Simulation summary

| formula | symmetry | case | method | K_0 [GPa] | experiment |
|---|---|---|---|---|---|
| stishovite (SiO₂) | - | under an applied pressure of 2 GPa | PBEsol | 302 | SiO2 (stishovite (rutile type), P42/mnm) at ambient pressure: bulk modulus 313 GPa (fitted with K' = 1.7) |
| AlAs | - | uniaxial strain ε = -1% along [111] | PBEsol | 74 | unstrained AlAs (F-43m): bulk modulus 74 GPa (X-ray diffraction in a diamond anvil cell) |
| Zr2TaHfN4 | P-6m2 | - | PBEsol | 290 | - |
| Heusler ScPd₂Ga | - | - | PBEsol | 146 | - |